Calculated properties

Task: estimate the vdW-DF-cx result for hexagonal Bi3(TeO6)(BO3) in P63.
Answer: calculated lowest direct bandgap 2.89 eV

Q: What does PBE give for orthorhombic antimony triselenide in Pnma?
A: The a-axis lattice constant is 12.878 angstrom, the b lattice parameter is 4.031 angstrom and the c lattice constant is 11.545 angstrom.
In experiments on Sb2Se3 (Pnma), a = 11.788, b = 3.979, c = 11.635 Å (300 K, powder XRD, on the paper's own axes).

Q: What does HSE06 give for bixbyite In2O3 in Ia-3?
A: The bulk modulus K is 171 GPa.
As measured, it has a bulk modulus of 192.7 GPa (cubic bixbyite, single crystal).

Task: estimate the r2SCAN+D3 result for antifluorite potassium telluride.
Answer: volume per atom 44.4 Å³ per atom
In experiments on it, the volume is 46.50 Å³/atom (diffraction).

Task: estimate the r2SCAN+D3 result for YAG (Y3Al5O12) in Ia-3d.
Answer: low-frequency dielectric constant 10.9
In the lab, it shows a static permittivity of 10.6 (garnet).

Task: estimate the optB88-vdW result for Ta4AlC3 MAX phase.
Answer: ΔE_f -0.62 eV/atom

Q: What does vdW-DF3-opt2 give for alpha-sodium thiophosphate?
A: The a-axis lattice constant is 6.889 angstrom and the c lattice constant is 7.031 angstrom.
Experimentally, it has a = 6.952, c = 7.076 Å (tetragonal).

Task: estimate the HSE06 result for rock-salt magnesia (using the r²SCAN-relaxed structure) (remark: on the structure from r²SCAN, of the electrons alone, at long wavelengths).
Answer: n 1.72 and birefringence δ 0.000
Experimentally, it has a refractive index of 1.74 (periclase, visible light).

Task: estimate the optB86b-vdW result for cattierite (cobalt disulfide).
Answer: a-axis lattice constant 5.476 angstrom
Experiment gives it a = 5.535 Å (pyrite, powder XRD).

Q: What does r2SCANh give for C14 TaMn2?
A: The m_spin(Ta) is 0.07 μ_B and the m_spin(Mn) is 3.56 μ_B.

Q: What does r2SCAN+rVV10 give for L21 Ni2ZrAl?
A: The a-axis lattice constant is 6.068 angstrom.
As measured, it has a = 6.12 Å.

Q: What does r2SCAN+U with independent particles and HSE06's gap, where absorption reaches 1 per μm give for columbite nickel niobate (at the r2SCAN+U geometry) (remark: by direct transitions alone, 0.39 eV above the indirect gap)?
A: The calculated optical bandgap (E_g^opt) is 4.54 eV.
When it is measured, the band gap is 2.2 eV (columbite-type orthorhombic).